Computed values

Q: What does r2SCAN+rVV10 give for Na₂Mg₃C₆Cl₈ [C2/m]?
A: The density ρ is 2.26 g cm⁻³, the formation energy with respect to competing phases is 26 meV/atom, the cohesive energy of the solid is 4.87 eV per atom and the Fermi-level density of states is 0.00 per eV per atom.

Q: What does r2SCAN meta-GGA give for wurtzite-derived beta-CuGaO₂?
A: The magnetization M is 0.0 μB per atom.

Q: What does DFT (PBE) give for Sc₂Al₇ [C2/m]?
A: The magnetization M is 0.0 μB per atom.

Q: What does r2SCAN meta-GGA give for TiNbV [Fmm2]?
A: The magnetization M is 0.0 μB per atom.

Task: estimate the TASK result for LiInS₂ [Fd-3m].
Answer: calculated Eg^dir − Eg (TASK) 0.15 eV

Q: What does r2SCAN+rVV10 give for Zn₂P₂S₆ [P-1]?
A: The density ρ is 3.05 g cm⁻³, the formation energy with respect to competing phases is 1 meV/atom and the cohesive energy of the solid is 3.42 eV per atom.
In experiments on Zn2P2S6 (monoclinic, C2/m), the density is 3.18 g/cm³.

Q: What does r2SCAN meta-GGA give for Li₂Ti₃O₆ [C2]?
A: The volume per atom is 9 Å3/atom.

Q: What does r2SCAN meta-GGA give for Cs2ZrCl6 [Fm-3m]?
A: The formation enthalpy is -2.3 eV per atom.
When it is measured, the formation enthalpy is -1992 kJ/mol (298 K).

Q: What does r2SCAN+U give for Ba2MnPoO6 [Fm-3m]?
A: The min(E_non-FM) − EFM is -30 meV per magnetic atom.

Q: What does PBEsol against the same structure give for alpha-NaFeO2-type SrHfN₂ (compare: structure)?
A: The PBEsol energy above the lower-energy polymorph reported for this attempt is -14 meV/atom.

Q: What does DFT (PBE) give for CsScSe₂ [R-3m]?
A: The volume per atom is 30 Å3/atom.

Task: estimate the r2SCAN meta-GGA result for ZrNiAl-type LaPdSn.
Answer: calculated VBM–CBM gap 0.0 eV

Q: What does HSEsol give for CsSnBrCl₂ perovskite [P4/mmm]?
A: The calculated VBM–CBM gap is 0.7 eV.
Experimentally, CsSnBrCl2 (alloy, Pm-3m) has a band gap of 2.42 eV (diffuse reflectance).

Q: What does r2SCAN meta-GGA give for PdB [P63/mmc]?
A: The formation enthalpy is 0.0 eV per atom.

Task: estimate the DFT (PBE) result for MgFe₂ [Fd-3m].
Answer: formation enthalpy 0.1 eV per atom

Q: What does r2SCAN+U with independent particles and HSE06's gap, where absorption reaches 1 per μm give for Sr₃MnNb₂O₉ [P321] (gap: HSE06, wavelength: 589, thickness: 500) (remark: by direct transitions alone, 0.35 eV above the indirect gap)?
A: The absorption onset (α = 1 μm⁻¹) is 3.09 eV.

Q: What does r2SCAN+rVV10 give for SrPbF₆ [R-3]?
A: The formation enthalpy is -3.0 eV per atom.

Task: estimate the G0W0 from r2SCAN result for alpha-GaPO4 [P3121].
Answer: calculated difference between the direct and fundamental G0W0 band gaps without excitonic effects 0.14 eV

Task: estimate the r2SCAN meta-GGA result for LaPdHg [P-62m].
Answer: magnetization M 0.0 μB per atom

Q: What does r2SCAN meta-GGA give for Sc₂CuGa₃ [P3m1]?
A: The magnetization M is 0.0 μB per atom.

Q: What does r2SCAN meta-GGA give for Sc₂FeIr₃ [P6₃/mmc]?
A: The largest site-resolved magnetic moment is 2.99 μ_B, the saturation magnetization is 0.00 T, the unsigned degree of spin polarisation at EF is 0.0 % and the min(E_non-FM) − EFM is -58.3 meV per magnetic atom.

Q: What does HSE06 hybrid DFT give for La₃Ag₃Sb₄ [I-43d]?
A: The calculated VBM–CBM gap is 0.8 eV.

Q: What does r2SCAN+D4 give for OH₂ICl [Cm]?
A: The density ρ is 2.90 g cm⁻³.

Task: estimate the r2SCAN+rVV10 result for BaZn₂Si₂ [I4/mmm].
Answer: volume per atom 20 Å3/atom